{"compound": "MnFePd3Ni3", "space_group": "Amm2", "system": "+3% (001) biaxial strain", "method": "GGA-PBEsol", "unit cell dimension a [Å]": 3.792, "lattice parameter b [Å]": 7.668, "c [Å]": 7.051, "D_calc [g/cm3]": 9.819, "⟨dNN⟩ [Å]": 2.546, "shortest Ni–X distance (X in the first shell) [Å]": 2.530}
{"compound": "Lu2ScAlO6", "space_group": "I4/m", "method": "GGA-PBE", "calculated bandgap [eV]": 3.70}
{"compound": "KI", "space_group": "Fm-3m", "system": "at 4.5 GPa", "method": "GGA-PBEsol", "volume per atom [Å^3/atom]": 34.6, "experiment": "KI (Fm-3m) at ambient pressure: volume = 44.09 Å³/atom (diffraction)"}
{"compound": "defect chalcopyrite mercury gallium selenide", "space_group": "I-4", "system": "[001] axis strained uniaxially by -0.75%", "method": "GGA-PBEsol", "volume per atom [Å^3/atom]": 25.3}